Simulation summary

SSe5W3 [Cm] by GFN1-xTB (tight binding) (remark: doubtful: it relaxed to a cell whose proportions differ from the given one's by over 8%) → cell volume per atom 18.1 Å³/atom
CaCl6Li2Mg [R3] by SevenNet-l3i5 (machine-learned potential) → Voigt–Reuss–Hill shear modulus 14.14 GPa, modulus of elasticity (Hill average) 36.75 GPa, single-crystal elastic constant C11 50.37 GPa, single-crystal elastic constant C12 21.64 GPa, single-crystal elastic constant C13 20.05 GPa, single-crystal elastic constant C33 50.60 GPa
CoMnSnZr [F-43m] by PBEsol → single-crystal elastic constant C44 93.26 GPa, Poisson's ratio from the Hill-averaged bulk and shear moduli 0.278, polycrystalline longitudinal sound velocity 5.827 km s⁻¹, isotropic aggregate V_S 3.230 km s⁻¹, Debye temperature from elastic constants 436.1 K
B2S4Sr [R-3] by r2SCAN → bulk modulus 29 GPa
Al3In3PSb5 [Pmm2] by PET-MAD-S 1.6 (machine-learned potential) (remark: doubtful: it relaxed to a cell whose proportions differ from the given one's by over 8%) → Voigt–Reuss–Hill shear modulus 24.32 GPa, modulus of elasticity (Hill average) 63.11 GPa, Poisson's ratio from the Hill-averaged bulk and shear moduli 0.298, polycrystalline longitudinal sound velocity 3.765 km s⁻¹, isotropic aggregate V_S 2.021 km s⁻¹, Debye temperature from elastic constants 230.5 K
C2CaMn2 [Fddd], AFM, alternating (010) planes by optB88-vdW (remark: doubtful: it includes the strain energy of another functional's geometry) → energy referenced to the solution from a ferromagnetic initial guess 40.23 meV per Mn atom
Ba2FeO6Ta [P4/mmm], biaxially strained by +0.8% in the (001) plane by HSE06 (remark: not the ground state) → net spin moment 0.50 Bohr magnetons per atom
Ba2HfZrF12 [C222] by PBEsol (remark: doubtful) → m_e* 7.44 m₀
Ca2NCl [R-3m], +4.5% shear strain between [1-100] and [11-20] by LDA (remark: doubtful) → m_h* (harmonic average over directions) 1.886 m₀
Hf6Al2PN [C2/m] by r2SCAN+SOC → electronic DOS in a window of about ±0.2 eV centered on the Fermi energy 0.479 states/eV per atom
pyrite IrO2, biaxially strained by +3% in the (001) plane by r2SCAN → electronic DOS in a window of about ±0.4 eV centered on the Fermi energy 0.640 states/eV per atom, elastic strain energy 26.95 meV per atom, mean in-plane stress σ_∥ (positive = tensile) 14.52 GPa
La5Pb4 [C2/m] by r2SCAN+SOC (remark: doubtful: it includes the strain energy of another functional's geometry) → E_f -0.78 eV atom⁻¹; vs lab value: La5Pb4 (Pnma): formation enthalpy -621.4 kJ/mol (direct isoperibol calorimetry)
Al5As6Ga [Pmm2], biaxially strained by +2.4% in the (001) plane by PBEsol → calculated E_g 1.08 eV
C6H12P2O8 [P-1] by rVV10 (remark: without LO-TO splitting) → ω_max(Γ) 3356 cm-1
Hg2MgO4Zn [Pmm2] by rev-vdW-DF2 → electronic DOS in a window of about ±0.2 eV centered on the Fermi energy 0.131 states/eV per atom
Co2La6Ni [P-31m] by HISS → electronic DOS in a window of about ±0.2 eV centered on the Fermi energy 0.663 states/eV per atom
CLiNO [R-3] by HSE06 → unit-cell parameter a 14.49 Å, unit-cell edge length c 5.296 Å, crystal density 1.520 g/cc, average nearest-neighbor distance ⟨d_NN⟩ 1.417 Å
HfS6VZr [R3] by rVV10+SOC → electronic DOS in a window of about ±0.2 eV centered on the Fermi energy 0.550 states/eV per atom, maximum atom-resolved spin moment 1.074 Bohr magnetons, max. abs. orbital moment on a single atom 0.026 Bohr magnetons
HfRuFeGe [F-43m] by r2SCAN → cell volume per atom 14.1 Å³/atom
AlMnSi [Pnma] by TASK → calculated E_g (direct) 1.167 eV
Co2Ga3Ni [P4/mmm] by HSE06 (remark: doubtful: it includes the strain energy of another functional's geometry) → E_f -0.20 eV atom⁻¹
beta-NOTa [P21/c], [001], [010] shear strain component = +1.5% by HSE06 → calculated E_g (direct) 3.380 eV, elastic strain energy 0.895 meV per atom, shear stress component 1.800 GPa; vs lab value: unstrained NOTa (P21/c): smallest direct gap 2.67 eV (powder, optical)
Ti4IrRh3As4 [P-43m] by PET-OMAD-S+D3(BJ) (machine-learned potential) → polycrystalline longitudinal sound velocity 5.354 km s⁻¹, isotropic aggregate V_S 2.512 km s⁻¹, Debye temperature from elastic constants 333.2 K
AgBiFLa [P4/nmm] by PBEsol → electronic DOS in a window of about ±0.2 eV centered on the Fermi energy 0.036 states/eV per atom
AgS2Sb [Pnma] by M06-SX → strong-absorption edge at α = 10 × 10⁴ cm⁻¹ 2.715 eV, reflectance (589 nm) 29.79 %, index of refraction n for 589 nm light 3.403, imaginary part of the refractive index at 589 nm 0.000, index of refraction n for 193 nm light 1.935, imaginary part of the refractive index at 193 nm 1.742
CoNiSc2Zn2 [Pmna] by PET-OMat-S (machine-learned potential) → Voigt–Reuss–Hill shear modulus 43.84 GPa, modulus of elasticity (Hill average) 116.2 GPa, largest normal-mode wavenumber at the simulation cell's Brillouin-zone center 303.2 cm-1, E − E(Pmma ordering) -1.067 meV per atom, Poisson's ratio from the Hill-averaged bulk and shear moduli 0.326, polycrystalline longitudinal sound velocity 5.232 km s⁻¹
CoHfNiZr [F-43m] by r2SCAN (remark: doubtful: a missing or small moment may come from starting with too little spin, or none) → bulk modulus 161 GPa
CHf4N3 [Cmmm] by MS0 → cell volume per atom 11.6 Å³/atom
Rb4AgH5 [R-3m] by PBEsol → E_f 0.03 eV atom⁻¹
AlBrI2 [P-1], external pressure of 4 GPa by evGW@r2SCAN → calculated E_g (direct) 5.087 eV
Bi5GaHg2 [Cm] by PET-OMat-S (machine-learned potential) → cell volume per atom 30.8 Å³/atom
Au4Ba2InSi3 [P-4m2] by HSE06 → bulk modulus 78 GPa